Computed values

## rock-salt InP (Fm-3m)
GFN1-xTB (tight binding) results
cell volume per atom: 20.0 A^3/atom
measured: InP (F-43m): volume 25.41 Å³/atom (diffraction)

## Sr4Ag3AuBi4 (P-43m)
r2SCAN+rVV10 results
cell volume per atom: 29.9 A^3/atom

## Pb₃S₂Se (P2₁/m, no. 11)
PET-MAD-S 1.6 (machine-learned potential) results
cell volume per atom: 27.7 A^3/atom

## TiNbAl₄ intermetallic (Pm, no. 6)
MACE-MPA-0 (machine-learned potential) results
cell volume per atom: 15.9 A^3/atom

## Ti2TaGe2 (P4/mbm)
GGA-PBEsol results
cell volume per atom: 15.7 A^3/atom

## Fr2TlAlF6 (Fm-3m)
r2SCAN+D3(BJ) results
cell volume per atom: 18.8 A^3/atom

## Fe2Al (I4/mmm)
GGA-PBEsol results
remark: doubtful: it relaxed to a cell whose proportions differ from the given one's by over 8%
cell volume per atom: 11.6 A^3/atom

## Co₄FePtNi₁₂ intermetallic (P-1, no. 2)
GGA-PBEsol results
cell volume per atom: 10.7 A^3/atom

## CuAlBr4 (C2)
PET-OMat-S (machine-learned potential) results
cell volume per atom: 32.2 A^3/atom
measured: CuAlBr4 (P-42c): volume 29.04 Å³/atom (293 K, diffraction)

## FeNi₄Pt₄ intermetallic (I4/mmm, no. 139)
GGA-PBEsol results
cell volume per atom: 12.7 A^3/atom

## Fe₃Co₂Ni intermetallic (P4mm, no. 99)
GGA-PBEsol results
cell volume per atom: 10.7 A^3/atom

## Na2PdCl6 (R-3)
SevenNet-0+D3(BJ) (machine-learned potential) results
cell volume per atom: 22.6 A^3/atom

## Ba₄Sr₂N₃H₃ (C2/m, no. 12)
PET-OMAD-S (machine-learned potential) results
cell volume per atom: 21.2 A^3/atom

## InAl3Sb2As2 (P1)
HSE06 hybrid DFT results
cell volume per atom: 27.3 A^3/atom

## Hf2GaC (P63/mmc)
PET-OMat-S (machine-learned potential) results
cell volume per atom: 16.5 A^3/atom

## Hf2Zn3 (Cmcm)
GGA-PBEsol results
cell volume per atom: 16.8 A^3/atom